cubic zirconia (space group #225) by GGA-PBE → calculated smallest direct gap 3.922 eV [experimental value: ZrO2 (monoclinic, P21/c): smallest direct gap = 5.3 eV (electron energy loss spectroscopy)]
ScGa$_{2}$AlO$_{6}$ (space group #146), biaxial ε$_{∥}$ = -3%, (0001) plane by MACE-MPA-0 (machine-learned potential) → volume 10 Å³/atom
In$_{3}$P$_{2}$As (space group #9), ε_[001] = +1%, uniaxial by GGA-PBEsol → calculated band gap 0.2 eV
bct tin (space group #139) by GGA-PBEsol → elastic Debye temperature 114.4 K [experimental value: Sn (white, I41/amd): Debye temperature = 195 K (calorimetric, low-temperature limit)]
G-phase Ta$_{6}$Co$_{16}$Ge$_{7}$ by GGA-PBE → formation energy -0.3 eV/atom
CsPt$_{2}$Se$_{3}$ (space group #166) by TPSS → calculated band gap 1.1 eV
calcium orthostannate (space group #14) by PBE0 → calculated smallest direct gap 5.014 eV [experimental value: Ca2SnO4 (Pbam): band gap = 5.05 eV]
B1 lead selenide, starting from the halite prototype by r2SCAN+rVV10 (remark: doubtful: it includes the strain energy of another functional's geometry) → formation energy -0.7 eV/atom [experimental value: formation enthalpy = -102.9 kJ/mol (298 K)]